Computed values

rev-vdW-DF2 gives HfTa2Pt2S10 (space group C2/m) (+4.5% biaxial strain in the (001) plane) a cell volume per atom of 20.8 Å³ per atom.
r²SCAN+D3(BJ) gives C₁₈Br₂F₁₀N₂S₂ (space group P2₁/c) (4 GPa) a cell volume per atom of 11.8 Å³ per atom. Experiment gives C18Br2F10N2S2 (P21/c) at ambient pressure a volume of 14.10 Å³/atom (110 K, diffraction).
GAM predicts that TiSe (space group Pnma) (-1.2% biaxial strain in the (001) plane) has a cell volume per atom of 17.5 Å³ per atom. Measurements on unstrained TiSe (Pnma) find a volume of 17.56 Å³/atom (diffraction).
rev-vdW-DF2 gives ZrTiSe₂S₂ (space group P2/m) (under biaxial strain of +1.5% in the (100) plane) a cell volume per atom of 22.5 Å³ per atom.
DFT-PBEsol gives La₂RhPt₃Ge₄ (space group P4̄m2) a cell volume per atom of 18.8 Å³ per atom.
DFT-PBEsol predicts that Mn2Ga2Si (space group P-3m1) (-1% biaxial strain in the (0001) plane) has a cell volume per atom of 13.6 Å³ per atom.
DFT (LDA) gives Fe₂CuAlC (space group P4/mmm) a cell volume per atom of 10.2 Å³ per atom.
DFT-PBEsol gives Ga₃Sn₅ (space group Pmmm) (remark: doubtful: it relaxed to a cell whose proportions differ from the given one's by over 8%) a cell volume per atom of 23.3 Å³ per atom.
PET-MAD-S 1.6 (machine-learned potential) predicts that BaZnCd₆ (space group P4/mmm) has a cell volume per atom of 25.6 Å³ per atom.
DFT-PBEsol gives Zr (space group Fm-3m) (remark: doubtful) a cell volume per atom of 22.3 Å³ per atom. Experiment gives Zr (Im-3m) a volume of 23.72 Å³/atom (diffraction).
DFT-r2SCAN predicts that ordered V₃Te₀.₅Se₀.₅ (space group P3) has a cell volume per atom of 13.8 Å³ per atom.
DFT-PBEsol predicts that dinickel germanide (space group P6̄2m) has a cell volume per atom of 11.6 Å³ per atom.